DFT results

Calculations on the (10-10) surface of cinnabar-type HgSe (P3121) (thickness t = 6.2 Å) with r²SCAN+rVV10 (remark: doubtful: it includes the strain energy of another functional's geometry) yield a surface energy γ of 0.45 J/m^2.

Calculations on AsB2Sb (R3m) with DFT (PBE) yield a unit cell dimension a of 3.577 Å and a c of 17.55 Å.

Calculations on ordered Al0.75Ga0.25As (Cm) with DFT (LDA) yield an average distance from Ga to its 4 nearest neighbors of 2.444 Å and an average distance from Al to its 4 nearest neighbors of 2.439 Å.

With revPBE+D3(BJ), we obtain for F12MgRb4SrZn2 (I4/mmm) an effective mass of electrons of 0.57 m_0.

With DFT (PBEsol), we obtain for V(C)^{0} in CN3Ti4 (P-3m1) (32-atom supercell, elemental reference states) a formation enthalpy of 1.86 eV.

With PBE+D3(BJ), we obtain for ordered AsSbSeS0.5Te1.5 (P-1) a unit cell dimension a of 4.013 Å, a unit cell dimension b of 6.979 Å, a c of 9.736 Å, a density ρ of 6.056 g/cm³, a nearest-neighbor distance averaged over all atoms of 2.741 Å and an average distance from S to its 3 nearest neighbors of 2.827 Å.

With HSEsol, we obtain for V(Ti)^{0} in O6Si2Ti (C222) (calculated in a cell of 36 atoms) a theoretical energy of the lowest unoccupied state relative to the highest occupied state of 2.445 eV, a total magnetic moment per cell of 4 μ_B and a largest on-site spin moment of 0.746 μ_B.

With DFT (PBE), we obtain for W substituting for Sc in ScInAl2O6 (R3) (1 in 4) a total magnetic moment per cell of 2.927 μ_B.

Calculations on the (111) surface of L12-ordered Au3Cu (thickness t = 11.5 Å) with PET-MAD-S 1.6 (machine-learned potential) yield a surface energy γ of 0.97 J/m^2.

With MS2, we obtain for a sheet of ordered Mg0.5Hg0.5I2 (P21/m) (2 monolayers) an effective mass of electrons of 0.39 m_0.

With HSE06@PBE, we obtain for the (110) surface of ordered InP0.5As0.5 (I-42d) (thickness t = 8.4 Å) a theoretical smallest direct gap of 1.650 eV.

Calculations on Hf(In) (site 1 of 2) in indium aluminum phosphide (In2AlP3) (P3m1) (sublattice concentration 1/8) with DFT (LDA) (remark: doubtful: the moment doesn't fit the electron count, so bands are partly filled on this k-mesh) yield a total magnetic moment per cell of 0.547 μ_B and a largest on-site spin moment of 0.180 μ_B.

With DFT (PBEsol), we obtain for lanthanum yttrium scandium oxide (LaYSc2O6) (Pmn21) (remark: doubtful) a hole effective mass (harmonic mean over directions) of 1.015 m_0.

With DFT (PBE), we obtain for the (100) surface of ZnSiO3 (C2/m) (5.9 Å film) an ionization potential (IP) of 7.07 eV.

Calculations on L10 NiPd with PET-OMat-S (machine-learned potential) yield a Hill shear modulus of 65.63 GPa, an E_Hill of 175.0 GPa, a single-crystal elastic constant C11 of 266.7 GPa, a single-crystal elastic constant C12 of 106.9 GPa, a single-crystal elastic constant C13 of 154.6 GPa and a single-crystal elastic constant C33 of 211.5 GPa.

With PBEsol+D3, we obtain for a sheet of ordered Mg0.5Cd0.5Cl2 (C2/m) (number of layers: 1) a cleavage energy of 0.24 J/m^2.

Calculations on the (010) surface of SrGa2Al2 (Imm2) (6.7 Å film) with DFT (PBEsol) yield an E_vac − EF of 3.92 eV.

Calculations on ordered InP0.25As0.25Sb0.5 (Pmm2) with DFT (PBEsol) yield a unit cell dimension a of 4.437 Å, a unit cell dimension b of 4.437 Å and a c of 12.43 Å.

With HSE06@PBE, we obtain for calcium hafnium tin oxide (Ca2HfSnO6) (P21/c) a theoretical electronic band gap of 6.42 eV.

With r²SCAN+rVV10, we obtain for W2NbMoGe2Si6 (Pm) (remark: doubtful: it includes the strain energy of another functional's geometry) a ΔHf of -0.30 eV/atom.

Calculations on a neutral Si-on-C antisite (next to 4 V) in VSiC2 (P3m1) (32-atom cell) with DFT (PBEsol) (remark: doubtful: the average over energy may be far from the value at the Fermi level itself, and can even change the other way) yield an electronic DOS in a window of about ±0.4 eV centered on the Fermi energy of 0.440 states/eV per atom.

With DFT (r2SCAN), we obtain for CLi2OS2 (Cc) (remark: doubtful: it includes the strain energy of another functional's geometry) a Li2CO3–Li2CS3 mixing energy (C2/c endmembers as reference) of 45.02 meV/atom.

Calculations on ordered Mg0.75Zn0.25O (Pm-3m) with MACE-MPA-0 (machine-learned potential) yield a MgO–ZnO mixing energy (Fm-3m endmembers as reference) of -6.926 meV/atom.

Calculations on a sheet of BN (Fmm2) (4 layers) with optB88-vdW yield a theoretical electronic band gap of 3.52 eV. Experimentally, BN (hexagonal, trilayer, P63/mmc) has a band gap of 6.2 eV (few layers, doped, 3 layers, 4.7 K, scanning tunnelling spectroscopy).

With PBE0@PBE, we obtain for the (110) surface of ordered In0.5Ga0.5P (Pmn21) (thickness t = 10.7 Å) an ionization potential (IP) of 5.38 eV.

With PET-OMat-S (machine-learned potential), we obtain for the (010) surface of indium gallium arsenide (In5GaAs6) (Cm) (thickness t = 19.5 Å) a surface energy γ of 0.45 J/m^2.

Calculations on titanium sulfide (TiS2) (P-3m1) with PBE+D3(BJ) yield an atomic volume of 17.9 Å3/atom. Measurements on TiS2 (P-3m1) find a volume of 18.96 Å³/atom (diffraction).

Calculations on the (100) surface of InGa2N3 (Cmc21) (15.0 Å film) with PET-OMat-S (machine-learned potential) yield a surface energy γ of 1.51 J/m^2.

Calculations on gallium telluride (Ga3Te4) (I41/amd) with DFT (PBEsol) yield an electronic DOS in a window of about ±0.4 eV centered on the Fermi energy of 0.302 states/eV per atom.

Calculations on the (100) surface of iridium oxide (IrO2) (P42/mnm) (thickness t = 9.1 Å) with DFT (PBE) yield a surface energy γ of 1.92 J/m^2.

Calculations on the (100) surface of PbSn (Pmma) (9.5 Å film) with DFT (PBEsol) yield a nearest-neighbor distance averaged over all atoms of 2.885 Å, a slab thickness between the outermost nuclei of 7.575 Å and a shortest interatomic distance d_min of 2.839 Å.

With SevenNet-0 (machine-learned potential), we obtain for intermetallic Al3Zn (P63/mmc) an atomic volume of 16.3 Å3/atom.